DFT results

At the a search for surface states (r2SCAN) level, ZnPo (F-43m, cubic) shows a calculated extent of unoccupied surface states into the band gap of 0.00 eV, a calculated in-gap extent of occupied surface states above the bulk VBM of 0.00 eV and a calculated part of the energy gap E_g taken up by surface states of 0.00 eV.

According to PBEsol, Ni3Sr (R-3m, rhombohedral) has a theoretical density of 7.32 g/cm^3, an E_hull (compound itself excluded from the hull) of 50 meV atom⁻¹ and a density of states at the Fermi level of 0.80 per eV per atom.

At the r2SCAN level, Mn6AlSi (C2/m) shows a bulk modulus B of 96 GPa.

According to r2SCAN, CaTi3Bi4 (P-3m1) has an atomic volume of 32 Å^3/atom.

At the r2SCAN level, the (11-21) surface of TaGeSi (P3212) shows a work function φ of 4.4 eV.

At the RPBE level, the (104) surface of Al4FeMn3 (P4/mmm, tetragonal) (slab: large) shows a RPBE-calculated nitrogen adsorption energy ΔE_N* of -0.47 eV.

At the rev-vdW-DF2 level, Bi2AsS2 (C2/m) shows a heat of formation of -0.3 eV per atom.

According to r2SCAN, YIr3B2 (P6/mmm) has a theoretical density of 14.23 g/cm^3, an E_hull (compound itself excluded from the hull) of 13 meV atom⁻¹, a cohesive energy (E_coh) of 7.07 eV per atom and a density of states at the Fermi level of 0.30 per eV per atom.

At the r2SCAN level, AlPt4Mg3 (P4/mmm, tetragonal) shows a bulk modulus B of 148 GPa.

At the r2SCAN level, Al4FeTc3 (Pmma, orthorhombic) shows a shear modulus G of 83 GPa and a Young's modulus E of 215 GPa.

According to r2SCAN+rVV10, Nb3N2 (Immm, orthorhombic) has a bulk modulus B of 282 GPa.

At the r2SCAN level, AlCo2B2 (Cmmm, orthorhombic) shows a bulk modulus B of 229 GPa.

At the r2SCAN level, the (001) surface of NiLuSi2 (Cmcm, orthorhombic) (no spin) shows an E_surf of 1.5 J/m².

According to r2SCAN, Cd4MgSe5 (P3m1, trigonal) has a net magnetic moment μ of 0.0 μ_B/atom.

According to r2SCAN, the (100) surface of ullmannite-type IrSbSe (P213) has an E_surf of 1.2 J/m².

According to r2SCAN, MnFe6Co5 (Cmmm) has a largest atomic magnetic moment of 3.08 μB, a magnetization of 2.47 T, a magnitude of the spin polarisation of the Fermi-level density of states of 45 % and a lowest energy among non-FM spin configurations, referenced to FM of 58 meV per magnetic atom.

According to r2SCAN, LBO (LiB3O5) (Pna21) has an atomic volume of 9 Å^3/atom. Experimentally, LiB3O5 (Pna21) has a volume of 9.06 Å³/atom (298 K, diffraction).

At the HSE06 level, Ag3SF (R3, rhombohedral) shows a calculated lowest direct bandgap of 1.66 eV.

At the HSE06 level, M-fergusonite TaDyO4 (remark: 4f levels left out) shows a calculated lowest direct bandgap of 5.91 eV and a calculated fundamental gap including spin–orbit effects of 5.71 eV.

At the r2SCAN level, the (011) surface of Co5Y2B4 (Fmmm, orthorhombic) shows an E_surf of 2.3 J/m².

According to r2SCAN, Zr6ON5 (P6_3/mcm, hexagonal) has a shear modulus G of 122 GPa and a Young's modulus E of 313 GPa.

According to r2SCAN+rVV10, v_S^{0} in Sc2GeS (R-3m, rhombohedral) has a vacancy-induced change in total magnetic moment of 0.00 μB.

At the r2SCAN level, the (11-20) surface of Ti2Ge (P63/mmc) shows a work function φ of 4.2 eV.

At the r2SCANh level, monoclinic BiBaO3 (C2/m, monoclinic) shows a heat of formation of -2.0 eV per atom.

At the r2SCAN level, NbTiC2 (P4/mmm, tetragonal) shows a heat of formation of -0.8 eV per atom.

At the r2SCAN level, Ti3O5 (C2/m) (no spin) shows a calculated E_g of 0.0 eV. In experiments on Ti3O5 (C2/m), the band gap is 0.14 eV.

According to r2SCAN+rVV10, the (31-1) surface of Ba2LaAg5S6 (C2/m) has a VBM depth below vacuum of 4.7 eV.

At the HSE06 level, Th3AsN3 (R-3, rhombohedral) shows a calculated lowest direct bandgap of 1.07 eV and a calculated fundamental gap including spin–orbit effects of 0.98 eV.

According to r2SCAN, Ga3RuTb (Pm-3m, cubic) has a bulk modulus B of 122 GPa.

At the r2SCAN+rVV10, without spin-orbit coupling, at 300 K level, Al2TeS5 (P1, triclinic) shows an electron density-of-states effective mass of 1.37 m_0 and a DOS effective mass m_d* for holes of 6.73 m_0.

At the r2SCAN+rVV10 level, the (131) surface of PaZr2 (Cmcm) shows an E_surf of 1.9 J/m².

At the r2SCAN+rVV10 level, BaLaAuS3 (Cmcm) (remark: no self-trapped carrier was found) shows a STH binding energy of 0.00 eV.